hexagonal diamond Si in P63/mmc
functional: GGA-PBEsol
crystal density: 2.325 g/cm³
mean nearest-neighbour (NN) spacing: 2.349 Å
lattice parameter a: 3.827 Å
cell length c: 6.326 Å
average distance from the Si site to its 4 nearest neighbors: 2.353 Å
expt.: a = 3.8, c = 6.28 Å (Si(IV), hexagonal hP4, 293 K, metastable phase); Si (phase not stated): density = 2.33 g/cm³ (p+ diffused layer)

rhombohedral AlGaZn in No. 166
functional: GGA-PBEsol
crystal density: 5.080 g/cm³
mean nearest-neighbour (NN) spacing: 2.568 Å
lattice parameter a: 4.216 Å
cell length c: 20.65 Å
average distance from the Zn site to its 8 nearest neighbors: 2.582 Å

cubic AlAuGa in No. 216
functional: GGA-PBEsol
crystal density: 8.936 g/cm³
mean nearest-neighbour (NN) spacing: 2.607 Å
lattice parameter a: 6.021 Å
average distance from the Al site to its 4 nearest neighbors: 2.607 Å

orthorhombic In$_4$N$_5$Y in No. 71
functional: GGA-PBE
crystal density: 7.683 g/cm³
mean nearest-neighbour (NN) spacing: 2.344 Å
lattice parameter a: 3.358 Å
b-axis length: 4.792 Å
cell length c: 16.61 Å
average distance from the In site to its 6 nearest neighbors: 2.368 Å

rhombohedral BiO$_2$Rb in No. 166
functional: GGA-PBE
crystal density: 7.084 g/cm³
mean nearest-neighbour (NN) spacing: 2.581 Å
lattice parameter a: 3.661 Å
cell length c: 19.78 Å
average distance from the Rb site to its 6 nearest neighbors: 2.930 Å

L12 Fe$_3$Ga, -1.5% biaxial strain parallel to (001)
functional: GGA-PBEsol
crystal density: 8.383 g/cm³
mean nearest-neighbour (NN) spacing: 2.520 Å
shortest bond length from Ga to its first coordination sphere: 2.520 Å
maximum first-shell bond length around gallium: 2.569 Å
(001) out-of-plane strain: 2.280 %

monoclinic Li$_3$O$_6$SbTi$_2$ in No. 12
functional: GGA-PBE
crystal density: 4.294 g/cm³
mean nearest-neighbour (NN) spacing: 2.062 Å
lattice parameter a: 5.322 Å
b-axis length: 9.622 Å
cell length c: 5.269 Å
β angle of the conventional unit cell: 106.6 °

cubic HgNi in No. 221
functional: GGA-PBEsol
crystal density: 14.50 g/cm³
mean nearest-neighbour (NN) spacing: 2.682 Å
lattice parameter a: 3.096 Å
average distance from the Hg site to its 8 nearest neighbors: 2.682 Å
expt.: HgNi (AuCu (L1_0) type, P4/mmm): density = 15.4 g/cm³ (X-ray density, X-ray diffraction)

Hg2AsI in R3m
functional: GGA-PBEsol
crystal density: 7.491 g/cm³
mean nearest-neighbour (NN) spacing: 2.675 Å
lattice parameter a: 4.501 Å
avg. 1NN shell distance (Hg site): 2.584 Å

monoclinic O$_4$PbSe in No. 15
functional: GGA-PBEsol
crystal density: 6.223 g/cm³
mean nearest-neighbour (NN) spacing: 1.824 Å
lattice parameter a: 8.162 Å
b-axis length: 5.181 Å
cell length c: 9.065 Å
β angle of the conventional unit cell: 102.9 °
expt.: O4PbSe (P21/c): density = 6.37 g/cm³ (293 K)

trigonal B$_2$H$_8$Mg in No. 164
functional: PBE+D3(BJ)
crystal density: 0.888 g/cm³
mean nearest-neighbour (NN) spacing: 1.274 Å
lattice parameter a: 4.536 Å
avg. 1NN shell distance (H site): 1.218 Å
expt.: B2H8Mg (γ, Ia-3d): density = 0.5431 g/cm³

In4PAs3 in P-4m2
functional: GGA-PBEsol
crystal density: 5.391 g/cm³
mean nearest-neighbour (NN) spacing: 2.607 Å
lattice parameter a: 4.270 Å
cell length c: 12.08 Å
average distance from the In site to its 4 nearest neighbors: 2.615 Å

orthorhombic Ag$_3$Al$_4$Au$_3$La$_2$ in No. 38
functional: GGA-PBE
crystal density: 8.847 g/cm³
mean nearest-neighbour (NN) spacing: 2.794 Å
lattice parameter a: 8.997 Å
b-axis length: 5.462 Å
cell length c: 9.932 Å
avg. 1NN shell distance (Au site): 2.813 Å

tetragonal Ge$_2$Pt in No. 139
functional: r²SCAN
crystal density: 11.00 g/cm³
mean nearest-neighbour (NN) spacing: 2.561 Å
lattice parameter a: 3.632 Å
cell length c: 7.792 Å
shortest Pt nearest-neighbor distance: 2.634 Å

trigonal BaBi$_2$Sn$_2$ in No. 164
functional: LDA
crystal density: 7.562 g/cm³
mean nearest-neighbour (NN) spacing: 3.153 Å
lattice parameter a: 5.432 Å
cell length c: 6.812 Å
average distance from the Sn site to its 4 nearest neighbors: 3.115 Å

orthorhombic CrCuS$_4$Ti in No. 46
functional: GGA-PBEsol
crystal density: 4.103 g/cm³
mean nearest-neighbour (NN) spacing: 2.265 Å
lattice parameter a: 7.039 Å
b-axis length: 9.770 Å
cell length c: 6.865 Å
average distance from the S site to its 4 nearest neighbors: 2.356 Å
expt.: CrCuS4Ti (spinel, Fd-3m): density = 3.93 g/cm³ (X-ray density)

monoclinic NiPtRu$_2$ in No. 12
functional: GGA-PBEsol
crystal density: 14.45 g/cm³
mean nearest-neighbour (NN) spacing: 2.589 Å
lattice parameter a: 8.797 Å
b-axis length: 2.665 Å
cell length c: 4.543 Å
β angle of the conventional unit cell: 100.4 °

B2 TiZn in Pm-3m
functional: GGA-PBEsol
crystal density: 6.322 g/cm³
mean nearest-neighbour (NN) spacing: 2.683 Å
lattice parameter a: 3.098 Å
average distance from the Ti site to its 8 nearest neighbors: 2.683 Å
expt.: a = 3.146 Å (B2 (CsCl type))

rhombohedral BaHfS$_2$ in No. 160
functional: GGA-PBEsol
crystal density: 5.334 g/cm³
mean nearest-neighbour (NN) spacing: 2.547 Å
lattice parameter a: 4.186 Å
cell length c: 23.39 Å
avg. 1NN shell distance (S site): 2.460 Å

hexagonal BaH$_2$ in No. 189
functional: GGA-PBE
crystal density: 4.207 g/cm³
mean nearest-neighbour (NN) spacing: 2.698 Å
lattice parameter a: 6.813 Å
cell length c: 4.105 Å
avg. 1NN shell distance (H site): 2.933 Å
expt.: BaH2 (orthorhombic, Pnma): density = 4.16 g/cm³ (298 K)

tetragonal LaNaO$_6$Zr$_2$ in No. 123
functional: GGA-PBE
crystal density: 5.200 g/cm³
mean nearest-neighbour (NN) spacing: 2.223 Å
lattice parameter a: 4.102 Å
cell length c: 8.356 Å
average distance from the Zr site to its 6 nearest neighbors: 2.078 Å

LiGaSe2 in I-42d
functional: GGA-PBEsol
crystal density: 4.226 g/cm³
mean nearest-neighbour (NN) spacing: 2.441 Å
lattice parameter a: 5.848 Å
cell length c: 10.78 Å
average distance from the Li site to its 4 nearest neighbors: 2.526 Å
expt.: a = 5.863, c = 10.732 Å (single crystal, 296 K, single-crystal X-ray diffraction); LiGaSe2 (Pna21): density = 4.24 g/cm³ (single crystal, calculated from X-ray cell)

hexagonal CdN$_2$Si in No. 187
functional: r²SCAN
crystal density: 5.496 g/cm³
mean nearest-neighbour (NN) spacing: 2.118 Å
lattice parameter a: 3.668 Å
cell length c: 4.370 Å
average distance from the Cd site to its 5 nearest neighbors: 2.145 Å

trigonal ordered Mg$_{0.5}$Hg$_{0.5}$O in No. 156
functional: GGA-PBE
crystal density: 7.114 g/cm³
mean nearest-neighbour (NN) spacing: 2.053 Å
lattice parameter a: 3.424 Å
cell length c: 5.906 Å
average distance from the Hg site to its 4 nearest neighbors: 2.277 Å

cubic SSm in No. 225, ε_[110] = -1%, uniaxial
functional: GGA-PBEsol
crystal density: 6.615 g/cm³
mean nearest-neighbour (NN) spacing: 2.837 Å
shortest bond length from Sm to its first coordination sphere: 2.837 Å
maximum first-shell bond length around samarium: 2.845 Å
strain averaged over the two transverse directions: 0.265 %
expt.: unstrained SSm (NaCl type, Fm-3m): density = 5.717 g/cm³ (powder, 301 K, X-ray diffraction)

B2 RuTi
functional: GGA-PBEsol
crystal density: 8.762 g/cm³
mean nearest-neighbour (NN) spacing: 2.637 Å
lattice parameter a: 3.045 Å
average distance from the Ti site to its 8 nearest neighbors: 2.637 Å
expt.: a = 3.06 Å

rhombohedral ordered Ge$_{0.2}$Si$_{0.8}$C in No. 160
functional: GGA-PBE
crystal density: 3.737 g/cm³
mean nearest-neighbour (NN) spacing: 1.907 Å
lattice parameter a: 3.131 Å
cell length c: 38.47 Å
average distance from the Ge site to its 4 nearest neighbors: 1.961 Å

WNbCrN3 in Imm2
functional: GGA-PBEsol
crystal density: 10.54 g/cm³
mean nearest-neighbour (NN) spacing: 2.074 Å
lattice parameter a: 2.993 Å
b-axis length: 4.225 Å
cell length c: 9.236 Å
average distance from the W site to its 6 nearest neighbors: 2.164 Å

rhombohedral C$_8$HfSi$_7$ in No. 160
functional: r²SCAN
crystal density: 4.448 g/cm³
mean nearest-neighbour (NN) spacing: 1.902 Å
lattice parameter a: 3.133 Å
cell length c: 62.09 Å
average distance from the Hf site to its 4 nearest neighbors: 2.092 Å

cubic BaTiO3 in Pm-3m
functional: LDA
crystal density: 6.274 g/cm³
mean nearest-neighbour (NN) spacing: 2.140 Å
lattice parameter a: 3.952 Å
shortest Ti nearest-neighbor distance: 1.976 Å
expt.: density = 6.02 g/cm³ (cubic), a = 3.98 Å (E2_1 (perovskite type))

hexagonal Al$_3$C$_5$Hf$_3$ in No. 194
functional: GGA-PBE
crystal density: 8.521 g/cm³
mean nearest-neighbour (NN) spacing: 2.134 Å
lattice parameter a: 3.328 Å
cell length c: 27.48 Å
average distance from the Hf site to its 6 nearest neighbors: 2.367 Å

cubic AsCuZn in No. 216, +2% biaxial strain parallel to (001)
functional: GGA-PBEsol
crystal density: 6.856 g/cm³
mean nearest-neighbour (NN) spacing: 2.523 Å
shortest bond length from As to its first coordination sphere: 2.523 Å
maximum first-shell bond length around arsenic: 2.523 Å
(001) out-of-plane strain: -3.422 %